Calculated properties

Q: What does r2SCAN give for KLaZr2O6 [Cm, #8]?
A: The mean atomic volume is 13.9 A^3/atom.

Q: What does r2SCAN give for CsYZnTe3 [Cmcm, #63]?
A: The mean atomic volume is 36.9 A^3/atom.
As measured, it has a volume of 35.46 Å³/atom (153 K, diffraction).

Q: What does r2SCAN give for Li8Ca3MgF16 [Pmm2, #25]?
A: The mean atomic volume is 10.3 A^3/atom.

Q: What does r2SCAN+rVV10 give for RbTl3I4 [Pm-3m, #221]?
A: The D_calc is 5.75 g/cm³, the energy above the convex hull of competing phases is 20 meV/atom and the cohesive energy of the solid is 2.66 eV atom⁻¹.

Task: estimate the r2SCAN result for Li5Sn [P6/mmm, #191].
Answer: photon-energy span of the hyperbolic band 0.00 eV, chroma C* 23, lightness L* 62, CIE a* 14, CIE b* -17 and minimum ħω_p over polarizations 4.47 eV

Task: estimate the r2SCAN+rVV10 result for Na3Sn2Cl7 [P1, #1] (remark: without LO-TO splitting).
Answer: maximum zone-center phonon frequency (no LO-TO splitting) 237 1/cm

Task: estimate the r2SCAN result for Ti2SbP [P63/mmc].
Answer: integrated solar absorptance A_sol of an optically flat surface 48 %, visible light transmittance of a film 200 nm thick 0.0 %, middle principal plasma frequency normalised by the highest 1, reflectivity R(λ = 555 nm) 42 %, plasmonic FOM (−Re ε/Im ε) at 555 nm 0.00 and ΔR between polarizations at 555 nm 3 points

Task: estimate the r2SCAN, of the electrons alone, at long wavelengths result for BaHf(BO3)2 [R-3c, #167].
Answer: refractive index 1.787 and linear birefringence 0.129